DFT results

vdW-DF-cx gives orthorhombic silicon disulfide an energy of formation of -0.66 eV per atom. In the lab, it shows a formation enthalpy of -250 kJ/mol (298 K, thermochemical tables).
r²SCAN+rVV10 gives CrGaMoTe4 [C2/m] an energy of formation of -0.26 eV per atom.
r²SCAN+U predicts that NiMoO3 [P-1] has an energy of formation of -1.64 eV per atom.
r2SCAN predicts that N4Ta3 [Amm2] has an energy of formation of -1.26 eV per atom.
r2SCAN predicts that SrSnNbN3 [Pnma] has an energy of formation of -0.73 eV per atom.
r2SCAN predicts that Co4GaNi8Zn3 [Pm-3m] has an energy of formation of -0.06 eV per atom.
r²SCAN+U gives Cs2Ga2(O2)(PO4)2 [P-1] an energy of formation of -2.25 eV per atom.
r2SCAN predicts that BaHfTe2 [R-3] has an energy of formation of -1.27 eV per atom.